Computed values

Within GGA-PBEsol, FeNbO6Sn2 in P4/mmm (pressure: 1.5 GPa) is found to have a unit-cell edge length a of 3.922 angstrom, a lattice parameter c of 7.753 angstrom, a theoretical density of 6.715 g/cm^3, an average distance from each atom to its closest neighbor of 2.064 angstrom, a minimum distance from Fe to its nearest neighbors of 1.901 angstrom and a longest Fe–neighbour distance in the first coordination sphere of 1.961 angstrom.
GePt6Si2 in P-62m (uniaxially strained by -2% along [11-20]) was studied in GGA-PBEsol, where its unit-cell edge length a equals 6.624 angstrom, its lattice parameter c equals 3.533 angstrom, its theoretical density equals 16.30 g/cm^3, its average distance from each atom to its closest neighbor equals 2.429 angstrom, its minimum distance from Pt to its nearest neighbors equals 2.352 angstrom and its longest Pt–neighbour distance in the first coordination sphere equals 2.889 angstrom.
Within PBE+D3(BJ), delta-GaSe in P63mc is found to have a unit-cell edge length a of 3.779 angstrom, a lattice parameter c of 31.84 angstrom, a theoretical density of 5.016 g/cm^3 and an average distance from each atom to its closest neighbor of 2.467 angstrom. Experiment gives GaSe (P63mc) a = 3.755, c = 31.99 Å (4-layer polytype, crystal structure determination). Experiment gives GaSe (phase not stated) a density of 5.03 g/cm³ (298 K).
Within GGA-PBEsol, IrAl2 in P4/mmm (+1.5% uniaxial strain along [110]) is found to have a unit-cell edge length a of 4.270 angstrom, a lattice parameter c of 2.793 angstrom, a theoretical density of 8.028 g/cm^3, an average distance from each atom to its closest neighbor of 2.551 angstrom, a minimum distance from Al to its nearest neighbors of 2.551 angstrom and a longest Al–neighbour distance in the first coordination sphere of 3.056 angstrom.
Within GGA-PBEsol, MnS in P63/mmc (remark: doubtful) is found to have a unit-cell edge length a of 3.335 angstrom, an average distance from each atom to its closest neighbor of 2.399 angstrom, a minimum distance from S to its nearest neighbors of 2.399 angstrom and a longest S–neighbour distance in the first coordination sphere of 2.399 angstrom.
Within GGA-PBE, Co3PtSi8 in Cmmm (pressure: 4 GPa) is found to have a unit-cell edge length a of 7.635 angstrom, a lattice parameter b of 11.01 angstrom, a lattice parameter c of 3.796 angstrom, a theoretical density of 6.207 g/cm^3, an average distance from each atom to its closest neighbor of 2.307 angstrom and a Pt-site bond length averaged over the 8 nearest neighbours of 2.464 angstrom.
Within rVV10, BiGeSbTe4 in R3m is found to have a unit-cell edge length a of 4.391 angstrom, a lattice parameter c of 42.02 angstrom, a theoretical density of 6.487 g/cm^3 and an average distance from each atom to its closest neighbor of 3.058 angstrom.
C3Ge2Si4Sn in I-4m2 was studied in GGA-PBEsol, where its unit-cell edge length a equals 3.455 angstrom, its lattice parameter c equals 25.40 angstrom, its theoretical density equals 4.517 g/cm^3 and its average distance from each atom to its closest neighbor equals 2.067 angstrom.
Within GGA-PBE, CGeSiSn in P3m1 is found to have a unit-cell edge length a of 3.107 angstrom, a lattice parameter c of 16.78 angstrom, a theoretical density of 5.480 g/cm^3 and an average distance from each atom to its closest neighbor of 2.281 angstrom.
SnGe in P63/mmc was studied in LDA, where its unit-cell edge length a equals 3.863 angstrom, its lattice parameter c equals 7.074 angstrom, its theoretical density equals 6.949 g/cm^3 and its average distance from each atom to its closest neighbor equals 2.847 angstrom.
AlN3Ti4 in P63/mmc ((0001) biaxial strain, ε = -1.6%) was studied in GGA-PBEsol, where its unit-cell edge length a equals 2.918 angstrom, its lattice parameter c equals 23.47 angstrom, its theoretical density equals 4.998 g/cm^3, its average distance from each atom to its closest neighbor equals 2.152 angstrom, its minimum distance from Ti to its nearest neighbors equals 2.036 angstrom and its longest Ti–neighbour distance in the first coordination sphere equals 2.105 angstrom. In the lab, unstrained AlN3Ti4 (P63/mmc) shows a = 2.988 Å (powder, X-ray diffraction) and a density of 4.76 g/cm³ (theoretical density from lattice parameters).
AlAs8Ga7 in Cm ((100) biaxial strain, ε = -1%) was studied in GGA-PBE, where its unit-cell edge length a equals 14.16 angstrom, its lattice parameter b equals 8.070 angstrom, its lattice parameter c equals 6.988 angstrom, its theoretical density equals 4.908 g/cm^3, its average distance from each atom to its closest neighbor equals 2.477 angstrom and its minimum distance from Ga to its nearest neighbors equals 2.479 angstrom.